DFT results

HSE06+D3(BJ) predicts that a sheet of Nb3SBr7 [P3m1] (1 layer) has a computed minimum vertical band gap of 1.678 eV.

HSE06 hybrid DFT gives the (001) facet of InCsBr2 [#15] (16.7 Å film) a computed minimum vertical band gap of 2.961 eV.

r2SCAN meta-GGA predicts that the (100) surface of SrTiO3 [P21/m] (5.4 Å film) has a computed minimum vertical band gap of 4.125 eV. As measured, bulk SrTiO3 (cubic perovskite) has a smallest direct gap of 3.75 eV (Γ-Γ).

HISS+SOC predicts that TlCsTe [#156] has a computed minimum vertical band gap of 1.880 eV.

HSE06 hybrid DFT predicts that the (100) facet of TiNaK2OF5 [#107] (5.9 Å film) has a computed minimum vertical band gap of 6.435 eV.

GGA-PBEsol gives the (11-20) facet of Zn3CdS2Te2 [#156] (8.3 Å film) a computed minimum vertical band gap of 1.745 eV.

GW (G0W0 from r²SCAN) predicts that a two-dimensional (2D) nanosheet of LiH2N [#15] (3 layers) (remark: doubtful) has a computed minimum vertical band gap of 5.852 eV.

HSE03 predicts that the (110) facet of gallium vanadate (GaVO4) [#63] (4.6 Å film) has a computed minimum vertical band gap of 3.760 eV.

WC gives Mg3BN3 [P63/m] a computed minimum vertical band gap of 2.576 eV.

HSE06 hybrid DFT gives the (010) surface of Ge3Se2Te [P21/m] (6.1 Å film) a computed minimum vertical band gap of 0.997 eV.

HSE06 hybrid DFT gives indium phosphide (InP) [#136] a computed minimum vertical band gap of 1.509 eV. As measured, InP (F-43m) has a band gap of 1.34 eV (298 K).

HISS+SOC predicts that a sheet of Ca2HgI4 [R-3m] (1 layer) has a computed minimum vertical band gap of 4.306 eV and a directionally averaged hole effective mass (harmonic mean) of 2.373 m₀.

HSE06 hybrid DFT predicts that the (100) facet of GaIn2AsSb2 [#119] (6.6 Å film) has a computed minimum vertical band gap of 1.014 eV.

DFT-LDA predicts that the (110) facet of zinc orthostannate (Zn2SnO4) [#65] (14.4 Å film) has a computed minimum vertical band gap of 1.306 eV.

HSE06@PBE predicts that the (010) facet of ordered Ga0.8Al0.2As [#8] (4.0 Å film) has a computed minimum vertical band gap of 2.479 eV. Experimentally, Ga0.8Al0.2As (alloy, F-43m) has a band gap of 1.76 eV (film, low temperature, -400 mV bias, photocurrent onset).

HSE12 gives ZnAs2 [P21/c] a computed minimum vertical band gap of 1.167 eV. Measurements on ZnAs2 (P21/c) find a band gap of 1.05 eV (a direct gap, at an unstated temperature, from exciton absorption spectra).

r²SCAN+rVV10 predicts that a two-dimensional (2D) nanosheet of ordered MoS0.5Te1.5 [#12] (2 layers) has a computed minimum vertical band gap of 1.154 eV.

GGA-PBEsol gives the (110) facet of AlGaInP3 [#36] (3.9 Å film) a computed minimum vertical band gap of 2.354 eV.

HISS predicts that the (11-20) surface of Li2Nb2Se3S [P3m1] (6.9 Å film) has a computed minimum vertical band gap of 0.330 eV.

HSE06 hybrid DFT predicts that Cd3BeS4 [#121] has a computed minimum vertical band gap of 2.699 eV.

BEEF-vdW predicts that the (100) facet of YCaSe2F [#129] (4.0 Å film) has a computed minimum vertical band gap of 2.058 eV.

HISS predicts that the (110) surface of Pb3SnSe3Te [P4mm] (15.7 Å film) has a computed minimum vertical band gap of 0.540 eV.

r²SCAN+rVV10 predicts that tantalum dioxide (TaO2) [#14] has a computed minimum vertical band gap of 0.667 eV. Experimentally, TaO2 (P42/mnm) has a band gap of 0.3 eV (film, spectroscopic ellipsometry).

r2SCAN meta-GGA predicts that the (11-20) facet of HgSrO2 [#166] (11.5 Å film) has a computed minimum vertical band gap of 2.700 eV.